Calculated properties

VHfO4 (I41md, No. 109), (110)-oriented surface, 9.5 Å film / DFT-PBE / largest local spin magnetic moment μ_spin 1.195 μ_B
cobalt(II) chloride (CoCl2) (P-3m1, No. 164), atomically thin sheet, 1 layer / LDA (VWN)+U / largest local spin magnetic moment μ_spin 2.664 μ_B
vanadium diselenide (VSe2), Br_Se in a sheet, 7.14% Br / DFT-PBE (remark: doubtful) / largest local spin magnetic moment μ_spin 1.127 μ_B
VTi3O8 (Cmmm, No. 65) / LAK / largest local spin magnetic moment μ_spin 0.946 μ_B
NiO8ICl (R3) / r2SCAN+rVV10 / largest local spin magnetic moment μ_spin 1.658 μ_B
CrLiSSe (R3m, No. 160) / AM05 / largest local spin magnetic moment μ_spin 2.798 μ_B
Cr2LaBO6 (R32, No. 155) / DFT-PBE / largest local spin magnetic moment μ_spin 2.546 μ_B
Al2CrMnO4Cl4 (Fmm2, No. 42) / r2SCAN+rVV10 / largest local spin magnetic moment μ_spin 3.297 μ_B
GdH3O3 (P63/m, No. 176), (0001)-oriented surface, 5.4 Å film / DFT-PBE / largest local spin magnetic moment μ_spin 6.794 μ_B
zinc-blende aluminum antimonide, neutral Va_Sb, 32-atom cell / LAK / largest local spin magnetic moment μ_spin 0.057 μ_B
cubic perovskite potassium manganese trifluoride (Pm-3m, No. 221) / DFT (LDA) (remark: not the ground state) / largest local spin magnetic moment μ_spin 4.892 μ_B [experiment: ordered moment = 5 μB (perovskite, for Mn)]
ReCrO4 (P-43m, No. 215) / DFT-PBEsol (remark: doubtful: the moment doesn't fit the electron count, so bands are partly filled on this k-mesh) / largest local spin magnetic moment μ_spin 2.925 μ_B [experiment: ReCrO4 (C2/m): ordered moment = 1.91 μB (for Cr, 2 K, neutron powder diffraction)]
MgSr2H6 (P-3m1, No. 164), neutral Va_H, 27-atom cell / DFT-PBEsol / largest local spin magnetic moment μ_spin 0.037 μ_B
scandium chromite (ScCrO3) (R3c, No. 161) / DFT-PBE / largest local spin magnetic moment μ_spin 2.786 μ_B [experiment: ScCrO3 (Pnma): ordered moment = 2.7 μB (for Cr, at 1.5 K, by neutron diffraction, on a powder)]
Bi2MnTe4, atomically thin sheet / LDA (VWN) / largest local spin magnetic moment μ_spin 4.299 μ_B
BiSbS3, Sn_Bi in a sheet, 1 in 4 / LAK / largest local spin magnetic moment μ_spin 0.268 μ_B
Si12CN15 (P-6, No. 174) / PBEsol+D3 / largest local spin magnetic moment μ_spin 0.663 μ_B
PrH3O3 (P63/m), (0001) surface, 7.5 Å film / DFT-PBE / largest local spin magnetic moment μ_spin 1.932 μ_B
Hf3ZrO8 (Pmm2), N substituting for O (site 2 of 6), 3.12% N / DFT-PBEsol (remark: doubtful) / largest local spin magnetic moment μ_spin 0.466 μ_B
protactinium tetrabromide (PaBr4) (I41/amd, No. 141) / HSEsol / largest local spin magnetic moment μ_spin 0.940 μ_B
H4FeO2Cl2 (C2/m) / LAK / largest local spin magnetic moment μ_spin 3.666 μ_B
calcite lutetium borate (R-3c, No. 167), zinc atom occupying a boron lattice site, Zn doping level: 16.7% / revPBE / largest local spin magnetic moment μ_spin 0.176 μ_B
CdZnSnO4 (Pmc21), N substituting for O (site 1 of 4), 12.5% N / DFT-PBE (remark: doubtful) / largest local spin magnetic moment μ_spin 0.657 μ_B
NiTiY2O6 (P21/c, No. 14) / r2SCAN+rVV10 / largest local spin magnetic moment μ_spin 1.637 μ_B
Sn2CdMgO6 (R3, No. 146), N_O (4-fold site), 8.33% N / DFT-PBEsol (remark: doubtful) / largest local spin magnetic moment μ_spin 0.502 μ_B
VTeSe, sheet / DFT-HSE06 / largest local spin magnetic moment μ_spin 1.234 μ_B
IrTiBr6 (C2/c, No. 15) / DFT-r2SCAN / largest local spin magnetic moment μ_spin 0.785 μ_B
MnKS2 (C2/c, No. 15), (001)-oriented surface, 9.7 Å film / revPBE / largest local spin magnetic moment μ_spin 3.221 μ_B
manganese bromide (MnBr2) (C2/m, No. 12) / r2SCAN+rVV10 / largest local spin magnetic moment μ_spin 4.494 μ_B [experiment: MnBr2 (CdI2 type, P-3m1): ordered moment = 5 μB (for Mn)]
CrCsP2Te7 (C2, No. 5) / DFT-PBE / largest local spin magnetic moment μ_spin 2.828 μ_B
orthorhombic chromium diiodide, atomically thin sheet, 4 layers / PBE+U / largest local spin magnetic moment μ_spin 3.808 μ_B
chromium sulfur bromide (CrSBr) (Pmmn, No. 59), atomically thin sheet, 1 layer / DFT (LDA) / largest local spin magnetic moment μ_spin 3.015 μ_B